Computed values

We ran GGA-PBEsol on LaMnSiN [No. 129] (↑↓↑↓ spin stacking of (001) planes) and found that its net magnetic moment is 0.00 μB per atom.

When HfZrMoS6 [P-31c] is calculated with r²SCAN+D3(BJ), the formation energy is -1.44 eV per atom.

When cubic Na₃SbS₄ is calculated with GGA-PBEsol, the lattice constant a is 7.112 Å, the density is 2.945 g/cm³ and the mean distance to the nearest neighbour is 2.568 Å. Experiment gives Na3SbS4 (I-43m) a = 7.191 Å (powder XRD).

When CH7P7O4 [Pc] is calculated with DFT-LDA (remark: doubtful: it includes the strain energy of another functional's geometry), the formation energy is -0.46 eV per atom.

When CaNiO2 [P4/mmm] (at 8 GPa) is calculated with HSE (remark: doubtful), the computed band gap is 1.57 eV.

When Pb₃CdSSe₃ [No. 44] (+1% axial strain in the [100] direction) is calculated with HSE, the mean electron effective mass is 0.18 electron masses.

We ran r²SCAN on MnO [R-3m] (-3.6% biaxial strain in the (0001) plane, other dimensions held) and found that its net magnetic moment is 0.00 μB per atom.

We ran HSE on Cd₃Hg₅Te₈ [No. 160] and found that its computed smallest direct gap is 0.317 eV.

When IrAsTe [No. 29] ([010] axis strained by -2.25%, remaining dimensions unchanged) is calculated with GGA-PBEsol, the hole mass (harmonic mean over directions) is 0.326 m_e, the median energy of the optical transitions is 3.465 eV, the energy relative to the unstrained cell is 10.39 meV/atom and the uniaxial stress, positive in tension is -7.680 GPa.

We ran PET-OMat-S (machine-learned potential) on AlB2-type CrB₂ (biaxial ε∥ = +1.5%, (0001) plane) and found that its energy relative to the unstrained cell is 5.756 meV/atom and its mean in-plane stress, positive in tension is 8.141 GPa.

We ran PET-OMAD-S (machine-learned potential) on WSiC₂ [No. 186] and found that its elastic constant C44 is 57.88 GPa, its Poisson's ratio (Hill average) is 0.347, its longitudinal speed of sound in a polycrystal is 6.208 km/s, its transverse speed of sound in a polycrystal is 3.001 km/s and its elastic Debye temperature is 444.8 K.

We ran r²SCAN+rVV10 on C₁₂H₄Cl₄Se₂S₄ [No. 2] and found that its density is 2.359 g/cm³, its mean distance to the nearest neighbour is 1.436 Å, its lattice constant a is 7.149 Å, its lattice constant b is 8.098 Å, its lattice constant c is 8.434 Å and its mean distance from the Cl site to its first shell of neighbours is 1.727 Å.

When YLuO3 [R-3c] is calculated with SCAN, the hole mass (harmonic mean over directions) is 0.893 m_e.

When Ni₂Cu [No. 164] is calculated with AM05, the volume is 10.6 Å³ per atom.

When Ba₅As₂OSe [No. 123] is calculated with HSE, the computed smallest direct gap is 1.256 eV, the shear modulus (Hill average) is 23.14 GPa, the Young's modulus (Hill average) is 57.99 GPa, the elastic constant C11 is 79.89 GPa, the elastic constant C12 is 17.83 GPa and the elastic constant C13 is 20.87 GPa.

When RbCuCrTe₂ [No. 119] is calculated with MS-PBEl, the density of states within about 0.2 eV of the Fermi level is 0.395 states/eV per atom, the spin polarisation near the Fermi level is 100 % and the largest spin moment on one atom is 3.796 μB.